DFT results

compound  space group  system  theory  remark  result  experiment
C4H5IN2O  P-1  at 4 GPa  r²SCAN+D3(BJ)  -  V/N 9.8 Å^3/atom  C4H5IN2O (P-1) at ambient pressure: volume 12.42 Å³/atom (296 K, diffraction)
Ga6N2P3As  P3m1  -  MN15  -  computed minimum direct energy gap 1.296 eV  -
GaBN2  P-4m2  +2% uniaxial strain along [110], other dimensions held  HSE06+BSE  -  n_BSE(589 nm) 2.401  -
tetragonal Ta4Mo  I4/m, #87  -  PET-OMat-S (machine-learned potential)  -  lowest zone-center optical phonon frequency (negative if imaginary) 107.5 cm^-1  -
tetragonal Cr6Fe8Ni8As7  I-42m, #121  -  PBE  -  lattice parameter a 7.989 Å; lattice parameter c 11.47 Å  -
orthorhombic Ti5Co6Cu  Immm, #71  -  LDA  doubtful: it includes the strain energy of another functional's geometry  E_f -0.41 eV atom⁻¹  -
hexagonal Y3Pd2In3  P-62m, #189  (0001)-plane biaxial strain: -0.8%  HSEsol  -  V/N 22.5 Å^3/atom  -
Ti2Mg3Al3  Pmmm  -  LDA  doubtful: it includes the strain energy of another functional's geometry  E_f -0.17 eV atom⁻¹  -
monoclinic Au2HgSiS3Se  Cm, #8  constrained to the Ag2HgSiS3Se lattice  LDA  -  computed E_gap 0.30 eV  -
cubic TaCr2  Fd-3m, #227  -  HSE06  -  E_f 0.59 eV atom⁻¹  formation enthalpy -0.0932 eV per atom (at 298 K, from earlier thermochemical measurements)
monoclinic Ti5Pt  C2/m, #12  -  PET-OMat-S (machine-learned potential)  -  Hill-averaged shear modulus G_H 38.77 GPa; Young's modulus (Voigt–Reuss–Hill average) 105.2 GPa; VRH Poisson's ratio 0.357; isotropic aggregate V_P 4.903 km s⁻¹; polycrystalline shear wave velocity 2.312 km s⁻¹; Debye characteristic temperature from elastic data 303.8 K  -
monoclinic AuAsSe  P2_1/m, #11  at a pressure of 3 GPa  HSE06  doubtful  electronic density of states near the Fermi level (within about 0.2 eV) 0.302 states/eV per atom  -
Ta2Nb3Hg  Cmmm  -  PBEsol  -  E_f 0.06 eV atom⁻¹  -
Ir3CuZn4  Cmcm  -  WC  -  electronic density of states near the Fermi level (within about 0.4 eV) 0.444 states/eV per atom  -
orthorhombic NiSi  Pmmn, #59  -  WC  -  V/N 11.4 Å^3/atom  NiSi (Pnma): volume 12.15 Å³/atom (diffraction)
tetragonal W3MoCu2Ru10  P4/mmm, #123  -  PET-OMat-S (machine-learned potential)  -  lowest zone-center optical phonon frequency (negative if imaginary) 68.24 cm^-1  -
monoclinic BaAl2ZrO6  P2_1/c, #14  (001)-plane biaxial strain: -1.2%  HSE06@PBE  -  computed minimum direct energy gap 5.766 eV  -
2H-ScCuO2  P63/mmc  +3% shear strain between [11-20] and [1-100]  r2SCAN  -  ΔE vs. the undeformed cell 2.744 meV atom⁻¹; tangential stress 2.262 GPa  -
tetragonal MoCuAl2  P4/mmm, #123  (100)-plane biaxial strain: +2.4%  OFR2  -  V/N 14.0 Å^3/atom  -
K2NaYCl6  R-3  +1.5% biaxial strain in the (0001) plane  r2SCAN  -  50th-percentile optical transition energy 10.16 eV; ΔE vs. the undeformed cell 1.306 meV atom⁻¹; half-trace of the in-plane stress tensor (compression negative) 0.583 GPa  -
1T-NbTe2  P-3m1  -2.4% uniaxial strain along [11-20], other dimensions held  HSE06+D3(BJ)  -  computed E_gap 0.00 eV  unstrained NbTe2 (C2/m): band gap 0 eV (a metal, no gap)
trigonal NbWCo10  P312, #149  at a pressure of 1.5 GPa  optPBE-vdW  -  magnetic moment 0.82 μ_B/atom  -
rhombohedral IrCo2Ni2Al5  R3m, #160  -  PET-OMat-S (machine-learned potential)  -  E_f -0.67 eV atom⁻¹  -
Ca3In2O6  I4/mmm  -  PBEsol  -  E_f -2.19 eV atom⁻¹  -